Simulation summary

formula	space group	case	functional	remark	result	experiment
Zn2PtAg	Pmmm	-	optB88-vdW	-	cell volume per atom 15.4 Å3/atom	-
ZnSc2SnN4	I-4	-	HISS	-	theoretical minimum direct energy gap 4.492 eV	-
Ba2OsBiO6	R-3	-	GGA-PBEsol	not the ground state; doubtful: two programs disagree under PBEsol	stiffness matrix element C44 30.06 GPa	-
CaFI	P4/nmm	-	r²SCAN0	-	theoretical minimum direct energy gap 6.560 eV	-
Hg2Cd3S4Se	R3m	+2% (0001) biaxial strain	GGA-PBEsol	-	lowest optical-branch frequency at the BZ center (negative for an imaginary mode) 21.38 1/cm	-
Na2MgZnAs2	P-4m2	-	HSE	-	theoretical bandgap energy 1.06 eV	-
Mg2Zn3Se2Te3	R3m	-	GGA-PBEsol	doubtful	total (electronic + ionic) dielectric constant 10.0	-
Cs2SrCaBr6	Fm-3m	-	HSE	-	theoretical bandgap energy 5.46 eV	-
RuCu2Al3	P4/mmm	-	GGA-PBEsol	-	D(E) averaged from about 0.2 eV below to about 0.2 eV above E_F 0.201 states/eV per atom; shear modulus (VRH average) 85.51 GPa; Hill-averaged Young's modulus 216.9 GPa; stiffness matrix element C11 245.0 GPa; stiffness matrix element C12 125.0 GPa; stiffness matrix element C13 110.5 GPa	-
TiO2-II	Pbcn	-	PET-OMat-S (machine-learned potential)	-	cell volume per atom 10.5 Å3/atom	TiO2 (P42/mnm): volume 10.41 Å³/atom (diffraction)
Zn7S3Te4	Imm2	+3% shear strain between [001] and [100]	r²SCAN	without LO-TO splitting	ω_max(Γ) 323 1/cm	-
Ga2Al2P3Sb	R3m	-	GGA-PBEsol	-	incompressibility 72 GPa	-